crystal, symmetry, case, method, remark, result, experimental value
B2Ba2MnO6, "R-3m, no. 166", -, LDA, not the ground state; doubtful: it includes the strain energy of another functional's geometry, E_form -2.71 eV/atom, -
AgNiRhCl6 (silver nickel rhodium chloride), "P-31m, no. 162", in the KNiRhCl6 lattice, r2SCAN+rVV10, -, maximum atom-resolved spin moment 1.561 Bohr magnetons, -
HNiOCl, Cm, spins up-up-down, M06-SX, -, calculated bandgap 5.42 eV, -
PbCN2 (lead carbodiimide), "P63/mmc, no. 194", -, HSE06, -, calculated smallest valence-to-conduction band gap at the same k-point 2.997 eV, -
TiPt2Se6 (titanium platinum selenide), "C2/m, no. 12", -, HSE06, doubtful: it includes the strain energy of another functional's geometry, E_form -0.72 eV/atom, -
V6Ga2C (vanadium gallium carbide), "I4/mmm, no. 139", -0.75% biaxial strain parallel to (100), r²SCAN, "doubtful: the cells may differ in a second way, such as a distortion that only some of them made, so their differences needn't come from the stated change", "DOS within ~0.2 eV of EF 0.712 states/eV per atom; strain-induced change in total energy -1.558 meV atom⁻¹; average in-plane normal stress (+ tensile, − compressive) 0.702 GPa", -
PbSn5Te6 (lead tin telluride), "C2/m, no. 12", -, PBEsol, -, cell volume per atom 31.3 Å^3/atom, -
Ca6HfS8 (calcium hafnium sulfide), "Fm-3m, no. 225", -, MACE-MPA-0 (machine-learned potential), -, longitudinal wave speed cL in a polycrystal 5.561 km s⁻¹; aggregate shear-wave velocity VS 3.282 km s⁻¹; Debye temperature from elastic constants 373.1 K, -
intermetallic Zr4NiGa, "P4/mcc, no. 124", at p = 3 GPa, r²SCAN, -, a-axis length 6.574 angstrom; lattice constant c 5.258 angstrom; volumetric mass density 7.209 g/cc; mean distance to the closest neighbouring atom 2.707 angstrom; minimum first-shell distance around Ni 2.629 angstrom; longest Ni bond length in the first coordination shell 2.745 angstrom, -
In3Ga2AlP6, Pm, -, PBEsol, -, lowest Γ-point phonon frequency excluding acoustic modes (imaginary reported as negative) 53.68 1/cm, -
MgO8SiZn5, "Immm, no. 71", -, TM, -, effective mass of electrons 0.26 m_e, -
S5TeTiW2, "Cm, no. 8", -1% biaxial strain parallel to (001), r2SCAN+D3(BJ), -, "strain-induced change in total energy 1.640 meV atom⁻¹; average in-plane normal stress (+ tensile, − compressive) -1.234 GPa", -
C8H16N2O8S2, P-1, -, r2SCAN+D3(BJ), -, cell volume per atom 8.9 Å^3/atom, "volume = 9.32 Å³/atom (295 K, diffraction)"
Hg2P4SiSn, "I-4, no. 82", -, HSE06, -, E_form -0.06 eV/atom, -
intermetallic Ru7Rh2Ni, "P3m1, no. 156", -4.5% biaxial strain parallel to (0001), PBEsol, -, cell volume per atom 12.3 Å^3/atom, -
ZnTa2O6 (zinc tantalate), "P42/mnm, no. 136", +1.5% biaxial strain parallel to (100), TPSS, -, median photon energy hν for optical transitions 6.388 eV, -
InCuS2 (indium copper sulfide), "R-3m, no. 166", -, HSE06, -, cell volume per atom 22.8 Å^3/atom, InCuS2 (I-42d): volume = 21.22 Å³/atom (diffraction)
layered lithium chromite, -, -, MACE-MPA-0 (machine-learned potential), not the ground state, cell volume per atom 9.3 Å^3/atom, volume = 8.76 Å³/atom (diffraction)
Mn2MoN (manganese molybdenum nitride), "R3m, no. 160", +1% biaxial strain parallel to (11-20), HSE06, -, DOS within ~0.2 eV of EF 0.409 states/eV per atom; electron spin polarization in an energy window around EF 4.79 %; maximum atom-resolved spin moment 3.023 Bohr magnetons, -
Cs2ZnSi (cesium zinc silicide), "Cmcm, no. 63", "-3% (001) biaxial strain, out-of-plane dimension fixed", BEEF-vdW, -, effective mass of electrons 0.48 m_e, -
CsBi4Te6 (caesium bismuth telluride), "C2/m, no. 12", -, HSEsol, -, calculated bandgap 0.76 eV, band gap = 0.08 eV (approximate)
PtCo2Ge2 (platinum cobalt germanide), "P4/mbm, no. 127", -, r²SCAN, -, "volumetric mass density 11.93 g/cc; mean distance to the closest neighbouring atom 2.450 angstrom; a-axis length 6.816 angstrom; lattice constant c 2.745 angstrom; ⟨dNN⟩ (Pt site, 14-fold coordination) 2.828 angstrom", -
Hf5S2Se6Te2, P3m1, -1.2% biaxial strain in the (0001) plane, r2SCAN+D3(BJ), -, strain perpendicular to the (0001) plane 0.539 %, -
Ba2Pd6GaAs (barium palladium gallium arsenide), "R-3m, no. 166", -, MS-B86bl, doubtful: it includes the strain energy of another functional's geometry, E_form -0.67 eV/atom, -